{"compound": "intermetallic CaTiIrAl", "space_group": "F-43m, no. 216", "method": "N12", "mean atomic volume [Å3/atom]": 16.5}
{"compound": "intermetallic Ta3Co2", "space_group": "I4/mmm, no. 139", "method": "DFT (PBEsol)", "mean atomic volume [Å3/atom]": 14.7}
{"compound": "C6H2F4", "space_group": "P2_1/c, no. 14", "method": "HSE06+D3(BJ)", "mean atomic volume [Å3/atom]": 11.7, "measured": "volume = 11.81 Å³/atom (173 K, diffraction)"}
{"compound": "Ga2TeS", "space_group": "P-3m1", "system": "+0.8% uniaxial strain along [1-100]", "method": "r²SCAN+D3(BJ)", "mean atomic volume [Å3/atom]": 25.9}